According to WC, Mg3ZnO4 (Pm-3m) (-3% uniaxial strain along [111]) has a calculated lowest direct band-gap energy E_dir of 3.213 eV. According to HSE06, Cu3Nb2Ni3Ru3Ta (#2) has a density of states N(E) averaged over approximately EF ± 0.4 eV of 0.232 states/eV per atom and an excess enthalpy over a mechanical mixture of Pmmm NbRuNiCu and Pmmm TaRuNiCu of 0.059 meV/atom. According to PET-OMAD-S (machine-learned potential), tetragonal silver indium diselenide (under uniaxial strain of -3% in the [110] direction) (remark: without LO-TO splitting) has a top zone-centre optical mode of 204 1/cm. Experiment gives unstrained AgInSe2 (I-42d) a highest zone-centre phonon of 219 cm⁻¹ (single crystal, polarised far-infrared reflectivity at room temperature). At the LDA level, VNi2Zn (P4/mmm) (remark: doubtful: it includes the strain energy of another functional's geometry) shows a formation enthalpy of -0.26 eV/atom. According to WC, ZrTi2Pt3GeSi2 (Cm) (remark: doubtful: it includes the strain energy of another functional's geometry) has a formation enthalpy of -0.97 eV/atom. According to DD-r²SCANH, AlBrI2 (P-1) has a calculated energy band gap of 5.76 eV. According to optB88-vdW+U, scandium manganese silicide (ScMn2Si2) (#139) (with the lattice vectors of ErMn2Si2) has a density of states N(E) averaged over approximately EF ± 0.2 eV of 0.603 states/eV per atom, a spin polarisation near the Fermi level of -6.26 % and a largest atomic spin magnetic moment of 1.818 Bohr magnetons. At the HSE06 level, cesium hexafluorotantalate(V) (#225) shows a mean atomic volume of 29.9 Å^3/atom.